Calculated properties

* Yb2Ni21B6 (#225): r2SCAN meta-GGA Yb local moment 0.63 μB
* C16H18N4O2 (#2): r2SCAN+rVV10 atomic volume 8.4 Å³/atom; vs experiment: volume = 9.10 Å³/atom (296 K, diffraction)
* Ca3MgFe2(CO3)6 (P-1): r2SCAN+U shifted to the HSE06 gap refractive index extrapolated to infinite wavelength 1.70, high-frequency dielectric constant ε_∞ 2.88, RI at 589 nm 1.72, double refraction at long wavelengths 0.197, 589 nm birefringence 0.210, Abbe's number 51
* Sb2P4O13 (C2/c): r2SCAN+rVV10 number of 5s electrons per antimony atom in filled states 1.7, VBM-referenced center of mass of the occupied Sb 5s partial DOS -5.19 eV, number of 5p electrons per antimony atom in filled states 1.3, VBM-referenced center of mass of the occupied Sb 5p partial DOS -4.59 eV, number of 3p electrons per phosphorus atom in filled states 1.1, VBM-referenced center of mass of the occupied P 3p partial DOS -6.09 eV
* C10H10CaO8S2 (#2): r2SCAN+rVV10 principal EFG component V_zz at the Ca site -1.63 ×10²¹ V/m², Ca quadrupolar asymmetry parameter η_Q 0.88, Ca quadrupolar coupling constant C_Q (absolute value) 1.60 MHz, frequency of the uppermost Ca NQR line 0.315 MHz
* BiPdO3 (#11): r2SCAN meta-GGA computed bandgap energy 0.64 eV
* Sc4Rh2Ag (R-3m): r2SCAN meta-GGA ε_2^inter(0.5 eV) 38, ε_2^inter(0.75 eV) 33, ε_2^inter(1 eV) 24, ε_2^inter(1.25 eV) 25, ε_2^inter(1.5 eV) 21, ε_2^inter(2 eV) 12
* IrB (P63/mmc): r2SCAN meta-GGA (remark: metallic, and in good metals electrons carry most of the heat) electronic thermal conductivity from the Wiedemann–Franz law at 300 K 96 W/mK, bulk-to-shear modulus ratio 2.46, v_l 5.65 km s⁻¹, shear wave velocity 2.90 km s⁻¹, average sound velocity 3.25 km s⁻¹, θ_Debye 443 K, minimal lattice thermal conductivity (k_min) 1.3 W/mK